DFT results

crystal & symmetry & system & experimental value & functional & remark & result \\
\hline
Ca$_2$TiVO$_6$ & P4/mmm & under an applied pressure of 4.5 GPa & - & DFT-PBEsol & - & relative change in volume ΔV/V$_0$ -2.183 % \\
orthorhombic TiNiSi & - & +2% equibiaxial strain in (001) & - & DFT-PBEsol & - & maximum first-shell bond length around nickel 2.942 angstrom; (001) out-of-plane strain -1.325 % \\
ordered Sn$_{0.5}$Si$_{0.5}$O$_2$ & P2$_1$ & +1.6% equibiaxial strain in (100) & - & DFT (LDA) & - & calculated E$_{gap}$ 2.69 eV \\
ordered Cd$_{0.5}$Zn$_{0.5}$S$_{0.75}$Se$_{0.25}$ & Pm & - & - & DFT-PBE & - & a 6.729 angstrom; length of lattice vector b 4.050 angstrom; c 7.016 angstrom; density 4.609 g/cm3; avg. NN distance r$_{NN}$ 2.444 angstrom; lattice parameter β (conventional cell) 90.03 degrees \\
Ba2Hf2P3Br3 & P-6m2 & - & - & DFT-PBE & - & N(E) within ~0.2 eV of E$_F$ 0.215 states/eV per atom \\
InAl$_2$ & I4/mmm & - & - & r²SCAN+rVV10 & doubtful & Fermi-surface average of v$_F$ 12.21 10⁵ m/s \\
WTiV$_2$O$_8$ & C2/m & - & - & LAK & - & N(E) within ~0.4 eV of E$_F$ 0.356 states/eV per atom; near-E$_F$ spin polarization 91.35 %; largest on-site spin moment 1.608 μ_B \\
rocksalt lead(II) selenide & Fm$\bar{3}$m & uniaxial [110] strain of -1.6% & - & DFT-PBEsol & - & strain energy 1.322 meV/atom; uniaxial normal stress (compression negative) -0.878 GPa \\
ordered Mg$_{0.6}$Cd$_{0.4}$O & I4/mmm & -1.2% equibiaxial strain in (100) & - & vdW-DF-cx & doubtful & direction-averaged hole mass m$_h$ (harmonic mean) 0.694 m₀ \\
Ba$_3$PbO & Pm$\bar{3}$m & lattice fixed to that of Sr$_3$PbO & - & DFT-PBEsol & - & N(E) within ~0.2 eV of E$_F$ 0.229 states/eV per atom; isotropic shear modulus μ (Hill approximation) 38.79 GPa; VRH Young's modulus 100.5 GPa; elastic stiffness constant C$_{11}$ 149.0 GPa; elastic stiffness constant C$_{12}$ 48.00 GPa; elastic stiffness constant C$_{44}$ 32.48 GPa \\
GaAlAsBi & I2$_1$2$_1$2$_1$ & -2% equibiaxial strain in (001) & - & MACE-MPA-0 (machine-learned potential) & - & strain energy 4.718 meV/atom; direction-averaged in-plane stress σ$_{ip}$ (positive for tension) -1.361 GPa \\
Pd$_3$Ni$_3$Mn$_2$N$_2$ & P4mm & - & - & DFT (r2SCAN) & - & N(E) within ~0.2 eV of E$_F$ 0.590 states/eV per atom; near-E$_F$ spin polarization -49.69 %; largest on-site spin moment 4.356 μ_B \\
LaTi$_2$ScO$_6$ & Cm & - & - & DFT-PBE & doubtful: it includes the strain energy of another functional's geometry & E$_{form}$ -3.11 eV per atom \\
Ni$_5$Au$_2$ & C2/m & -2% equibiaxial strain in (001) & - & DFT-PBE & - & maximum first-shell bond length around nickel 2.749 angstrom; (001) out-of-plane strain 2.642 % \\
BiFeO3 & Pm-3m & - & - & PW91 & - & calculated E$_{gap}$ 0.00 eV \\
Ba$_3$Ti$_2$SnO$_9$ & Cmmm & uniaxial [100] strain of -1.2% & - & r²SCAN+D3(BJ)-ATM & doubtful & average electron effective mass 1.55 m₀ \\
AlB2-type HfB2 & P6/mmm & - & density = 11.01 g/cm³, a = 3.14, c = 3.48 Å (powder) & DFT-PBEsol & - & density 11.38 g/cm3; avg. NN distance r$_{NN}$ 2.035 angstrom; a 3.126 angstrom; c 3.449 angstrom; Hf-site bond length averaged over the 12 nearest neighbours 2.496 angstrom \\
LaYTe$_3$ & P3m1 & - & - & DFT (LDA) & - & direction-averaged hole mass m$_h$ (harmonic mean) 0.200 m₀ \\
Na$_3$MoF$_6$ & Fm$\bar{3}$m & under an applied pressure of 15 GPa & - & HSE06@PBE & - & magnetic moment per atom 0.30 Bohr magnetons per atom \\
VCr$_3$B$_3$C & Amm2 & +0.8% equibiaxial strain in (001) & - & DFT-PBEsol & - & a 5.811 angstrom; length of lattice vector b 2.958 angstrom; c 7.695 angstrom; density 6.312 g/cm3; avg. NN distance r$_{NN}$ 1.944 angstrom; distance from vanadium to the closest atom in its first coordination shell 2.166 angstrom \\
Y$_4$N$_3$F$_3$ & C2 & - & - & DFT-PBE & - & atomic volume 16.2 Å3/atom \\
chrome carbide (Cr$_3$C$_2$) & Pnma & - & volume = 8.98 Å³/atom (diffraction) & MACE-MPA-0 (machine-learned potential) & - & atomic volume 8.6 Å3/atom \\
SnZnTe$_2$ & P$\bar{6}$m2 & - & - & rVV10 & doubtful: the gap is so narrow that the bands may be inverted & average electron effective mass 0.10 m₀ \\
inverse Heusler Mn$_2$CoAl & - & - & - & DFT-PBE & doubtful & largest on-site spin moment 2.641 μ_B \\